Simulation summary

- Rh2Al2Si in P-3m1: MS0 theoretical band gap 0.00 eV
- MgLaZnIn2 in I-4m2: HISS theoretical band gap 0.00 eV
- BaMgF4 in Cmcm, (010)-oriented surface, 21.6 Å film: hybrid DFT (HSE06) theoretical band gap 8.73 eV; vs measured: bulk BaMgF4 (Cmc21): optical gap 9.5 eV (absorption onset from transmission and excitation spectra)
- CaMg5La2 in I4/mmm, (100)-oriented surface, 5.0 Å film: hybrid DFT (HSE06) theoretical band gap 0.00 eV
- Sc2Se3 in P-3m1, two-dimensional (2D) nanosheet, 3 layers: SCAN+rVV10 theoretical band gap 1.69 eV; vs measured: bulk Sc2Se3 (Fddd): band gap 2.13 eV
- Mg6Zn2Se5STe2 in Fmm2: hybrid DFT (HSE06) theoretical band gap 2.47 eV
- ordered YCuGe0.5Sn0.5 in P3m1, (11-20)-oriented surface, 4.4 Å film: hybrid DFT (HSE06) theoretical band gap 0.34 eV
- ordered Ba0.5Sr0.5Au2, (100) slab, about 7 Å thick ({11-20} on the underlying hexagonal axes): DFT (r2SCAN) theoretical band gap 0.00 eV
- ordered InP0.75As0.25 in R3m, (11-20)-oriented surface, 10.5 Å film: hybrid DFT (HSE06) theoretical band gap 1.64 eV
- MgGa2SeSTe2 in P1: DFT-LDA theoretical band gap 1.47 eV
- La2Pd2SiAs in P-6m2, (11-20) surface, 10.7 Å film: hybrid DFT (HSE06) theoretical band gap 0.00 eV
- SrTl, (110) film, about 8 Å thick, with Li for the outermost Sr: WC theoretical band gap 0.00 eV
- SrAu4CuGa2 in R-3m, (10-10)-oriented surface, 6.3 Å film: BEEF-vdW theoretical band gap 0.00 eV
- TlCNS in Pbcm, (010)-oriented surface, 6.7 Å film: DFT (PBEsol) theoretical band gap 2.09 eV
- ordered SiTe1.5S0.5 in P1: rev-vdW-DF2 theoretical band gap 0.53 eV
- PtNiSi in P4/nmm, (100)-oriented surface, 12.4 Å film: hybrid DFT (HSE06) theoretical band gap 0.00 eV; vs measured: bulk PtNiSi (P-62m): band gap 0 eV (metallic, no gap)
- YIrSn in Pnma, (001)-oriented surface, 4.0 Å film: DFT (r2SCAN) theoretical band gap 0.00 eV
- MgNb2S4 in Pnnm, (001)-oriented surface, 5.0 Å film: TASK theoretical band gap 0.22 eV
- ordered In0.25Al0.75P0.5Sb0.25As0.25 in Cm: hybrid DFT (HSE06) theoretical band gap 1.60 eV
- Nb2CuSi2 in Immm, (010) surface, 12.9 Å film: DFT (r2SCAN) theoretical band gap 0.00 eV
- BaNiF4 in Cmc21: DFT (PBEsol) (remark: doubtful: two programs disagree under PBEsol) theoretical band gap 0.57 eV
- Nb5Cr in Cmmm, (010)-oriented surface, 20.0 Å film: HSE12s theoretical band gap 0.00 eV
- Pt2SSe2Te in P21, sheet, 2 layers: HSE12+SOC theoretical band gap 2.06 eV
- LaYBC2 in I4mm, (100)-oriented surface, 5.6 Å film: BEEF-vdW theoretical band gap 0.00 eV
- CuPbF6 in R-3, (11-20) surface, 10.8 Å film: hybrid DFT (HSE06) theoretical band gap 2.29 eV
- ordered PbSn2S1.5Se1.5 in P-3m1, (10-10)-oriented surface, 3.6 Å film: HSE12 theoretical band gap 1.34 eV
- Zr2TiO6 in P42/mnm, (001)-oriented surface, 14.1 Å film: hybrid DFT (HSE06) theoretical band gap 3.97 eV
- body-centered cubic Mo: AM05 theoretical band gap 0.00 eV; vs measured: band gap 0 eV (a metal, no gap)
- BaIr in R-3m, (11-20) surface, 8.7 Å film: hybrid DFT (HSE06) theoretical band gap 0.00 eV
- ordered ZnS0.2Se0.8 in I-4: DFT (r2SCAN) theoretical band gap 2.05 eV; vs measured: ZnS0.2Se0.8 (P63mc): band gap 2.84 eV (nanostructure, UV-vis absorption edge)
- ordered GaP0.8As0.2 in I-4m2, (100)-oriented surface, 5.8 Å film: hybrid DFT (HSE06) theoretical band gap 0.99 eV; vs measured: bulk GaP0.8As0.2 (alloy, F-43m): band gap 2.2 eV (300 K)
- Ba2Cu2SSe2 in P-1: DFT (r2SCAN) theoretical band gap 1.29 eV